Calculated properties

r2SCAN+rVV10 gives SnTe (Pnma) (at 3 GPa) (remark: without LO-TO splitting) a highest Γ-point phonon frequency of 148 1/cm.
rVV10 gives Sc2GeSb2Te7 (P-3m1, No. 164) (remark: without LO-TO splitting) a highest Γ-point phonon frequency of 222 1/cm.
GFN1-xTB (tight binding) gives anti-CdI2-type Ti2O (P-3m1) (remark: without LO-TO splitting) a highest Γ-point phonon frequency of 344 1/cm.
PET-MAD-S 1.6 (machine-learned potential) gives Cd3Hg2S4Te (Imm2) (at 1 GPa) (remark: without LO-TO splitting) a highest Γ-point phonon frequency of 273 1/cm.
DFT (r2SCAN) gives CdB2ZrS3O3 (P1, No. 1) (remark: without LO-TO splitting) a highest Γ-point phonon frequency of 1286 1/cm.
SevenNet-0 (machine-learned potential) gives CrB-type NbB (Cmcm, No. 63) (+0.8% (001) biaxial strain) (remark: without LO-TO splitting) a highest Γ-point phonon frequency of 576 1/cm.
DFT-PBEsol gives Pt2NiSi6 (P-3m1, No. 164) (remark: without LO-TO splitting) a highest Γ-point phonon frequency of 366 1/cm.
DFT-PBEsol gives LaCuSi (P63/mmc, No. 194) (-4.5% [11-20] uniaxial strain) (remark: without LO-TO splitting) a highest Γ-point phonon frequency of 316 1/cm.
DFT (r2SCAN) gives NbNi2Si2 (I4/mmm) (remark: without LO-TO splitting) a highest Γ-point phonon frequency of 549 1/cm.
hybrid DFT (HSE06) predicts that W3Ru (Immm, No. 71) (remark: without LO-TO splitting) has a highest Γ-point phonon frequency of 213 1/cm.
DFT (r2SCAN) predicts that VNbWC3 (I4mm, No. 107) (remark: without LO-TO splitting) has a highest Γ-point phonon frequency of 754 1/cm.
PET-MAD-S 1.6 (machine-learned potential) predicts that Cd6S5Se (Pmm2, No. 25) (remark: without LO-TO splitting) has a highest Γ-point phonon frequency of 288 1/cm.
DFT (r2SCAN) predicts that RhCu3Al4 (P4/mmm) (remark: without LO-TO splitting) has a highest Γ-point phonon frequency of 369 1/cm.
PET-MAD-S 1.6 (machine-learned potential) gives SrHgSn (P63mc, No. 186) (-2% [0001] uniaxial strain) (remark: without LO-TO splitting) a highest Γ-point phonon frequency of 138 1/cm.
Measurements on unstrained BN (hexagonal, AA' stacking, P63/mmc) find a highest zone-centre phonon of 1367 cm⁻¹ (infrared spectroscopy). GFN1-xTB (tight binding) predicts that BN (P-6m2, No. 187) (-1.5% [1-100] uniaxial strain) (remark: without LO-TO splitting) has a highest Γ-point phonon frequency of 1298 1/cm.
SG4 gives LiSrP (P-6m2, No. 187) (-1.2% (11-20) biaxial strain) (remark: without LO-TO splitting) a highest Γ-point phonon frequency of 452 1/cm.
When unstrained MgSiN2 (wurtzite-derived orthorhombic, Pna21) is measured, the highest zone-centre phonon is 1026 cm⁻¹ (powder, Raman). DFT (r2SCAN) gives MgSiN2 (I-42d, No. 122) (in the CdSiN2 lattice) (remark: without LO-TO splitting) a highest Γ-point phonon frequency of 801 1/cm.
MACE-MPA-0 (machine-learned potential) gives TiV5Sb2 (P-4m2, No. 115) (remark: without LO-TO splitting) a highest Γ-point phonon frequency of 190 1/cm.
DFT-PBEsol predicts that Na2LiTaS4 (P-42m, No. 111) (-1% [100] uniaxial strain) (remark: without LO-TO splitting) has a highest Γ-point phonon frequency of 443 1/cm.
DFT (r2SCAN) gives PtNi (R-3m) (+1% biaxial strain in the (11-20) plane) (remark: without LO-TO splitting) a highest Γ-point phonon frequency of 220 1/cm.
DFT (r2SCAN) gives LiLa2AgO2Se2 (P-4m2, No. 115) (remark: without LO-TO splitting) a highest Γ-point phonon frequency of 451 1/cm.
PET-OMat-S (machine-learned potential) predicts that TiNiPd2 (P4/mmm, No. 123) (at 6 gigapascals) (remark: without LO-TO splitting) has a highest Γ-point phonon frequency of 238 1/cm.
Experimentally, BeSe (F-43m) has a highest zone-centre phonon of 501 cm⁻¹ (film, Raman scattering). GFN1-xTB (tight binding) gives BeSe (P42/mnm, No. 136) (remark: without LO-TO splitting) a highest Γ-point phonon frequency of 611 1/cm.
vdW-DF2 gives BaV2PdO8 (P-3, No. 147) (remark: without LO-TO splitting) a highest Γ-point phonon frequency of 873 1/cm.
GFN1-xTB (tight binding) predicts that Ga5As4Sb (Imm2, No. 44) (in the Al5As4Sb lattice) (remark: without LO-TO splitting) has a highest Γ-point phonon frequency of 289 1/cm.
PET-OMat-S (machine-learned potential) gives InAl5P6 (R3, No. 146) (in the InGa5P6 lattice) (remark: without LO-TO splitting) a highest Γ-point phonon frequency of 432 1/cm.
DFT (r2SCAN) gives LiSeSbS (Pm, No. 6) (remark: without LO-TO splitting) a highest Γ-point phonon frequency of 354 1/cm.
MACE-MPA-0 (machine-learned potential) gives Mg2Y6Ga3Si (I4mm) (-2.4% biaxial strain in the (001) plane, other dimensions held) (remark: without LO-TO splitting) a highest Γ-point phonon frequency of 227 1/cm.
DFT-PBEsol gives Sc2Pd3Pt (R-3m, No. 166) (in the Sc2Co3Pt lattice) (remark: without LO-TO splitting) a highest Γ-point phonon frequency of 471 1/cm.
PET-MAD-S 1.6 (machine-learned potential) gives In2Ge2ScGaSe6 (C2, No. 5) (remark: without LO-TO splitting) a highest Γ-point phonon frequency of 224 1/cm.
PET-OMAD-S (machine-learned potential) predicts that Mg2Nb2O7 (C2/m, No. 12) (remark: without LO-TO splitting) has a highest Γ-point phonon frequency of 904 1/cm.
DFT (r2SCAN) predicts that Ni4Au (R-3m, No. 166) (at 8 gigapascals) (remark: without LO-TO splitting) has a highest Γ-point phonon frequency of 306 1/cm.